{"formula": "cubic BaSnO3", "sg": "Pm-3m", "observed": "volume = 13.87 Å³/atom (diffraction)", "xc": "GGA-PBE", "V/N [Å^3/atom]": 15}
{"formula": "tetragonal digallium pentatelluride", "sg": "I4/m", "xc": "GGA-PBEsol", "V/N [Å^3/atom]": 30}
{"formula": "tetragonal NaSbN2", "sg": "I-42d", "xc": "GGA-PBEsol", "V/N [Å^3/atom]": 15}
{"formula": "Rb2MnHgF6", "sg": "Fm-3m", "xc": "GGA-PBEsol", "V/N [Å^3/atom]": 19}
{"formula": "rhombohedral Ge2S3Se", "sg": "R-3m", "xc": "GGA-PBEsol", "V/N [Å^3/atom]": 20}
{"formula": "NbSe2", "sg": "P63/mmc", "observed": "volume = 21.44 Å³/atom (diffraction)", "xc": "PBE+D3(BJ)", "V/N [Å^3/atom]": 21}
{"formula": "orthorhombic chromium tetraboride", "sg": "Pnnm", "observed": "CrB4 (Immm): volume = 7.45 Å³/atom (diffraction)", "xc": "PET-OMat-S (machine-learned potential)", "V/N [Å^3/atom]": 7}
{"formula": "SnSi3GeC5", "sg": "C2221", "xc": "MACE-MPA-0 (machine-learned potential)", "V/N [Å^3/atom]": 12}
{"formula": "orthorhombic AgCdAsO4", "sg": "Cmcm", "xc": "LDA", "V/N [Å^3/atom]": 13}
{"formula": "trigonal Ga2AsSb", "sg": "P3m1", "xc": "GGA-PBE", "V/N [Å^3/atom]": 27}
{"formula": "beta-yttrium disilicate", "observed": "volume = 12.92 Å³/atom (280 K, diffraction)", "xc": "GGA-PBE", "V/N [Å^3/atom]": 13}
{"formula": "NaCoF4", "sg": "Cmmm", "xc": "PET-OMat-S (machine-learned potential)", "V/N [Å^3/atom]": 13}
{"formula": "orthorhombic Co3Ir3HfAs4", "sg": "Amm2", "xc": "SevenNet-l3i5 (machine-learned potential)", "V/N [Å^3/atom]": 15}
{"formula": "cubic BiLiMg", "sg": "F-43m", "xc": "r²SCAN", "V/N [Å^3/atom]": 23}
{"formula": "zircon-type yttrium arsenate", "sg": "I41/amd", "observed": "volume = 12.40 Å³/atom (diffraction)", "xc": "SevenNet-l3i5 (machine-learned potential)", "V/N [Å^3/atom]": 14}
{"formula": "monoclinic Au5Fe3", "sg": "P2/m", "xc": "LDA", "V/N [Å^3/atom]": 15}